Calculated properties

PET-OMAD-S (machine-learned potential) predicts that CsCl-type cesium auride (+2% uniaxial strain along [110], other dimensions held) has a ΔE vs. the undeformed cell of 1.144 meV per atom and a uniaxial stress (+ tensile, − compressive) of 0.503 GPa. PBE gives CoF3 (cobalt trifluoride) (space group R-3c) (+1.8% shear strain between [11-20] and [0001]) a mean density of states in a window of roughly ±0.2 eV centred on E_F of 0.859 states/eV per atom, an electron spin polarization in an energy window around E_F of -58.17 %, a maximum site-projected spin moment of 1.848 μB, a ΔE vs. the undeformed cell of 0.693 meV per atom and a σ_shear of 1.012 GPa. In experiments on unstrained CoF3 (R-3c), the ordered moment is 4.4 μB (for Co, 4.2 K). PBE+D3(BJ) gives a sheet of SnPt2Se3S3 a theoretical min. direct gap of 0.839 eV. PBEsol gives ZrO2 (zirconium dioxide) (space group P4_2/nmc) (+1.6% uniaxial strain along [100], other dimensions held) a ΔE vs. the undeformed cell of 2.899 meV per atom and a uniaxial stress (+ tensile, − compressive) of 5.677 GPa. MS2 gives Na2PF (space group P-6m2) (at 5 GPa) a mean density of states in a window of roughly ±0.2 eV centred on E_F of 0.136 states/eV per atom. PET-MAD-S 1.6 (machine-learned potential) predicts that stishovite (silica) (space group P4_2/mnm) (at 1.5 GPa) has an enthalpy difference with respect to the Fd-3m structure of 31.64 meV per atom. PBEsol gives ordered Si0.375Ge0.625 (space group Cm) (+1.5% biaxial strain in the (001) plane) a volume of 22.2 Å³/atom. PBE+D3(BJ) gives 2H-tin disulfide (space group P-3m1) (at 4.5 GPa) a volume of 20.3 Å³/atom. r²SCAN predicts that In6AlAs7 (space group Cm) (+1.6% uniaxial strain along [100], other dimensions held) has a theoretical min. direct gap of 0.253 eV. PET-OMat-S (machine-learned potential) predicts that Cu2NF (space group P-4m2) (at 10 GPa) has a volume of 10.9 Å³/atom. GFN1-xTB (tight binding) predicts that SiC (silicon carbide) (space group P3m1) has a reciprocal of the direction-averaged inverse hole effective mass of 0.922 m_e. In experiments on SiC (4H, P63mc), the hole mass is 1 m_e (density-of-states). LDA gives an ultrathin sheet of SnSeTe (+1.2% biaxial strain in its plane) (remark: doubtful) an E_vac − E_F of 5.28 eV. PET-OMAD-S+D3(BJ) (machine-learned potential) gives CdZn3O4 (space group P3m1) (+3% uniaxial strain along [0001]) a volume of 12.6 Å³/atom. PBEsol predicts that Ru2FeSi (space group Fm-3m) has an a-axis length of 5.836 Å, a crystallographic density D_x of 9.557 g cm⁻³ and a mean nearest-neighbour (NN) spacing of 2.527 Å. GW (G0W0 from PBE) gives ReO3-type tungsten(VI) oxide (+0.5% biaxial strain in the (001) plane) a theoretical band-gap energy of 1.02 eV. In experiments on unstrained WO3 (monoclinic, P21/c), the band gap is 2.8 eV. PBE predicts that alpha-GaHO2 (space group Pnma) has a crystallographic density D_x of 4.986 g cm⁻³, a mean nearest-neighbour (NN) spacing of 1.407 Å, an a-axis length of 9.948 Å, a lattice parameter b of 3.015 Å, a c lattice constant of 4.562 Å and a mean Ga-site bond distance (CN = 6) of 2.025 Å. In the lab, it shows a density of 5.23 g/cm³ (orthorhombic, 298 K) and a = 9.779, b = 2.966, c = 4.516 Å (diffraction, on the paper's own axes). rev-vdW-DF2 gives NbWTe4 (space group P-6m2) (-1% uniaxial strain along [11-20]) a c lattice constant of 13.94 Å, a crystallographic density D_x of 8.417 g cm⁻³, a mean nearest-neighbour (NN) spacing of 2.766 Å, a shortest Nb nearest-neighbour distance of 2.789 Å, a longest center-to-vertex distance in the Nb coordination polyhedron of 2.796 Å and an average transverse strain of 0.298 %. SevenNet-0 (machine-learned potential) predicts that TiO2 (space group P6422) (-3% biaxial strain in the (0001) plane) has a volume of 19.7 Å³/atom. As measured, unstrained TiO2 (P42/mnm) has a volume of 10.39 Å³/atom (300 K, diffraction). PBEsol gives zinc-blende AlP (space group F-43m) (remark: without LO-TO splitting) a highest-frequency Γ mode without LO–TO splitting of 435 cm^-1. Experimentally, it has a zone-centre TO phonon of 54.6 meV (300 K). PBE predicts that ZnGa2 (space group P4/mmm) has a crystallographic density D_x of 6.205 g cm⁻³, a mean nearest-neighbour (NN) spacing of 2.676 Å, an a-axis length of 2.937 Å and a mean Zn-site bond distance (CN = 12) of 2.842 Å. HSE06@PBE predicts that InAlO3 (space group R3c) (-2% biaxial strain in the (0001) plane) has a theoretical band-gap energy of 3.99 eV. r²SCAN predicts that ordered Ge0.875Sn0.125 (space group Cm) (remark: doubtful: it includes the strain energy of another functional's geometry) has a ΔE_f of 0.05 eV per atom. PBE+D3(BJ) predicts that 2H-tungsten diselenide (at 1.5 GPa) has an a-axis length of 3.264 Å, a c lattice constant of 12.58 Å, a crystallographic density D_x of 9.776 g cm⁻³, a mean nearest-neighbour (NN) spacing of 2.530 Å, a shortest Se nearest-neighbour distance of 2.530 Å and a longest center-to-vertex distance in the Se coordination polyhedron of 2.530 Å. In the lab, WSe2 (2H, P63/mmc) at ambient pressure shows a = 3.282, c = 12.937 Å. In the lab, WSe2 (hexagonal, P63/mmc) at ambient pressure shows a density of 9 g/cm³. HSE06 predicts that Sc2PCl2Br (space group P2/m) has a theoretical min. direct gap of 2.284 eV.